Within OFR2, Mo3Mg (No. 223) (remark: doubtful: it includes the strain energy of another functional's geometry) is found to have a formation energy from the elements of 0.27 eV/atom. RbAlAs (No. 12) was studied in HSE06, where its mean bond length at the As site for 3-fold coordination equals 2.551 Å. Within rev-vdW-DF2, L12 titanium trialuminide (No. 221) is found to have a computed band gap of 0.00 eV. In experiments on TiAl3 (phase not stated), the band gap is 0 eV (metallic, no gap). Within OFR2, ScRh2NiC (No. 123) (remark: doubtful: it includes the strain energy of another functional's geometry) is found to have a formation energy from the elements of -0.43 eV/atom. Within PBEsol, TiGeO4 (I41/amd) is found to have a conduction-band effective mass of 2.58 m₀. Within r2SCAN, cubic boron monoarsenide is found to have a strong-absorption onset (α = 10 μm⁻¹) of 3.555 eV, a power reflection coefficient at 589 nm of 28.08 %, an optical constant n at 589 nm of 3.254, an Im(ñ) at 589 nm of 0.000, an optical constant n at 193 nm of 2.412 and an Im(ñ) at 193 nm of 3.736. As measured, it has a refractive index of 3.02 (single crystal, at 778 nm, Brewster angle). Zn2SeS (No. 123) (1 + 1 superlattice) was studied in r2SCAN, where its near-Fermi-level density of states (DOS, window half-width ≈ 0.4 eV) equals 0.255 states/eV per atom. Within PBEsol, Zr2PtCo3Si2Ge2 (No. 25) (1 + 1 superlattice) is found to have a near-Fermi-level density of states (DOS, window half-width ≈ 0.4 eV) of 0.526 states/eV per atom. CsBiTe2 (No. 160) was studied in rMS-RPBEl, where its computed band gap equals 1.06 eV. Within PBEsol, FeCoPt6 (R-3m) (2 + 2 superlattice) is found to have a near-Fermi-level density of states (DOS, window half-width ≈ 0.4 eV) of 1.224 states/eV per atom, a spin polarisation of the electronic states near the Fermi level of -39.69 %, a maximum local spin moment of 3.106 μB, a magneto-crystalline anisotropy energy per atom (positive values indicate an easy axis) of 0.082 meV/atom, a MAE density (easy axis if positive) of 0.930 MJ/m³ and an orbital moment of the most magnetic element of 0.080 μB. A sheet of HfSSe was studied in LDA (remark: doubtful), where its E_vac − E_VBM equals 5.79 eV. K4Sn2Ge2As2SbP (No. 6) (2 + 2 superlattice) was studied in r2SCAN, where its conduction-band effective mass equals 0.25 m₀.